{"compound": "tetragonal Al5Ni", "space_group": "P4/mmm, no. 123", "method": "PBEsol", "bulk modulus B [GPa]": 99}
{"compound": "triclinic Ga4Al2PBi3Sb2", "space_group": "P1, no. 1", "method": "PET-OMat-S (machine-learned potential)", "bulk modulus B [GPa]": 43}
{"compound": "half-Heusler CoNbGe", "method": "PBEsol", "bulk modulus B [GPa]": 199}
{"compound": "orthorhombic IrRuZrSc", "space_group": "Imm2, no. 44", "method": "r²SCAN", "bulk modulus B [GPa]": 187}
{"compound": "orthorhombic Hg3STe2", "space_group": "Cmc21, no. 36", "method": "PBEsol", "bulk modulus B [GPa]": 47}
{"compound": "monoclinic GaAlAg2Se4", "space_group": "Pc, no. 7", "method": "PET-OMAD-S (machine-learned potential)", "bulk modulus B [GPa]": 57}
{"compound": "cubic ordered PuSb0.75P0.25", "space_group": "Pm-3m, no. 221", "method": "PET-OMat-S (machine-learned potential)", "bulk modulus B [GPa]": 55}
{"compound": "trigonal MgSrBaH6", "space_group": "P3m1, no. 156", "method": "PBEsol", "bulk modulus B [GPa]": 45}
{"compound": "FePt4Pd", "space_group": "P4/mmm", "method": "EAM (force field)", "bulk modulus B [GPa]": 250}
{"compound": "tetragonal MnCoCaGe2", "space_group": "I-4m2, no. 119", "method": "PET-OMat-S (machine-learned potential)", "bulk modulus B [GPa]": 86}
{"compound": "orthorhombic NiPd2", "space_group": "Immm, no. 71", "method": "PBEsol", "bulk modulus B [GPa]": 206}
{"compound": "zinc-blende AlN", "method": "r²SCAN", "bulk modulus B [GPa]": 210, "measured": "AlN (wurtzite, P63mc): bulk modulus = 208 GPa (powder, high-pressure XRD)"}
{"compound": "orthorhombic IrAsTe", "space_group": "Pca21, no. 29", "method": "MACE-MPA-0+D3(BJ) (machine-learned potential)", "bulk modulus B [GPa]": 153}
{"compound": "PtPd5Ag4", "space_group": "P4/mmm", "method": "PBEsol", "bulk modulus B [GPa]": 171}
{"compound": "hexagonal GaZnSr", "space_group": "P63/mmc, no. 194", "method": "PBEsol", "remark": "doubtful: it relaxed to a cell whose proportions differ from the given one's by over 8%", "bulk modulus B [GPa]": 37}
{"compound": "NiAu4Cu5", "space_group": "P4/mmm", "method": "EAM (force field)", "bulk modulus B [GPa]": 123}
{"compound": "cubic GaNiFe2", "space_group": "F-43m, no. 216", "method": "PBEsol", "bulk modulus B [GPa]": 200}
{"compound": "CuAl2-type NiTa2", "method": "PET-OMat-S (machine-learned potential)", "bulk modulus B [GPa]": 204}
{"compound": "Ba2Cu2S3O", "space_group": "Fmmm", "method": "PBEsol", "bulk modulus B [GPa]": 65}
{"compound": "monoclinic ordered In0.5Al0.5Se", "space_group": "C2/c, no. 15", "method": "PBEsol", "bulk modulus B [GPa]": 22}
{"compound": "tetragonal Al2GaFe3", "space_group": "P4/mmm, no. 123", "method": "PBEsol", "bulk modulus B [GPa]": 192}
{"compound": "hexagonal Al3ZnSc2", "space_group": "P63/mmc, no. 194", "method": "PBEsol", "bulk modulus B [GPa]": 91}
{"compound": "monoclinic Pd2Co3Fe2", "space_group": "C2/m, no. 12", "method": "PET-OMat-S (machine-learned potential)", "bulk modulus B [GPa]": 153}
{"compound": "rhombohedral Zn4Be3Te7", "space_group": "R3m, no. 160", "method": "PBEsol", "bulk modulus B [GPa]": 54}